With r2SCAN+rVV10, we obtain for LaMgNi₂Ga₂ [P3̄m1, no. 164] (at 6 GPa) a mean atomic volume of 16.8 Å3/atom.

Calculations on Zr3Ti3MgSe2 [P-62m] with PBEsol yield a mean atomic volume of 17.9 Å3/atom.

With PET-OMat-S (machine-learned potential), we obtain for La2AuSb [P4/mmm] a mean atomic volume of 29.0 Å3/atom.

With r²SCAN, we obtain for BaSrCaWO₆ [Cm, no. 8] a mean atomic volume of 14.4 Å3/atom.

Calculations on SrBi₂O₄ [C2/m, no. 12] (-2% uniaxial strain along [001]) with r2SCAN+rVV10 yield a mean atomic volume of 17.5 Å3/atom.

With LDA, we obtain for Mg₄SSe₃ [R3m, no. 160] a mean atomic volume of 24.5 Å3/atom.

With PET-OMat-S (machine-learned potential), we obtain for NiAu₂CuSn₂ [Immm, no. 71] a mean atomic volume of 18.2 Å3/atom.

With TM, we obtain for Hf4PtPd [P4/mmm] (+2.4% uniaxial strain along [001]) a mean atomic volume of 19.0 Å3/atom.

With LDA, we obtain for Ta₄Nb₃ [P6/mmm, no. 191] a mean atomic volume of 17.6 Å3/atom.

Calculations on ScBrI₂ [C2/m, no. 12] with HSE06+D3 yield a mean atomic volume of 36.5 Å3/atom.

Calculations on ZrNbGaC [P6̄m2, no. 187] with HSE06 yield a mean atomic volume of 15.4 Å3/atom.

With GFN1-xTB (tight binding), we obtain for SnSi5C6 [P3m1] a mean atomic volume of 11.6 Å3/atom.

Calculations on CsBC [P6̄m2, no. 187] with PET-OMAD-S (machine-learned potential) yield a mean atomic volume of 14.5 Å3/atom.

With r²SCAN, we obtain for fluorite-type PtAl2 [Fm-3m] a mean atomic volume of 17.1 Å3/atom. In experiments on it, the volume is 17.20 Å³/atom (diffraction).

Calculations on ZrS₃ [P2₁/m, no. 11] (-1.5% uniaxial strain along [010]) with GFN1-xTB (tight binding) (remark: doubtful: it relaxed to a cell whose proportions differ from the given one's by over 8%) yield a mean atomic volume of 18.9 Å3/atom.

Calculations on GaAl3As2Sb2 [Cm] with PBEsol+D3(BJ) yield a mean atomic volume of 25.1 Å3/atom.

Calculations on LiAlI₄ [I4̄, no. 82] with r2SCAN+D3(BJ) yield a mean atomic volume of 39.0 Å3/atom.

With MS2, we obtain for Y₃ScO [Pm3̄m, no. 221] a mean atomic volume of 23.0 Å3/atom.

With r²SCAN, we obtain for K₂CaCdBi₂ [P4̄m2, no. 115] a mean atomic volume of 36.5 Å3/atom.

Calculations on LaAlSeS [Pm] (+1.6% biaxial strain in the (001) plane) with PET-OMAD-S (machine-learned potential) yield a mean atomic volume of 23.6 Å3/atom.

Calculations on SrCO3 [R3m] (-2.25% biaxial strain in the (11-20) plane) with MACE-MPA-0 (machine-learned potential) yield a mean atomic volume of 13.2 Å3/atom. Experimentally, unstrained SrCO3 (Pnma) has a volume of 12.76 Å³/atom (diffraction).

Calculations on HgMg₄S₂Te₃ [R3m, no. 160] with PBEsol yield a mean atomic volume of 29.0 Å3/atom.

With r2SCAN+SOC, we obtain for Pb₂CuS₃ [Immm, no. 71] a mean atomic volume of 23.0 Å3/atom.

With PBEsol, we obtain for SrMgSe2 [R-3m] a mean atomic volume of 24.7 Å3/atom.

With WC, we obtain for La₂YFe₃Si₆ [C2/m, no. 12] a mean atomic volume of 17.3 Å3/atom.

With r²SCAN, we obtain for Hf6NbCr2In3 [Cmmm] a mean atomic volume of 19.6 Å3/atom.

Calculations on Ta₂WAl₃ [R3̄m, no. 166] with r2SCAN+SOC yield a mean atomic volume of 16.0 Å3/atom.

With r²SCAN, we obtain for MgTa₂Se₆ [Imm2, no. 44] a mean atomic volume of 25.1 Å3/atom.

With MACE-MPA-0+D3(BJ) (machine-learned potential), we obtain for BiInS₃ [Cmc2₁, no. 36] a mean atomic volume of 26.7 Å3/atom.

Calculations on Na2HfWO6 [R-3] with MS1 yield a mean atomic volume of 12.0 Å3/atom.

Calculations on KRbCa₂AsSb [P4mm, no. 99] with r2SCAN+D4 yield a mean atomic volume of 36.8 Å3/atom.

With PET-OMat-S (machine-learned potential), we obtain for SnSe₂ [I4̄2d, no. 122] a mean atomic volume of 34.5 Å3/atom. Experimentally, SnSe2 (P-3m1) has a volume of 25.64 Å³/atom (diffraction).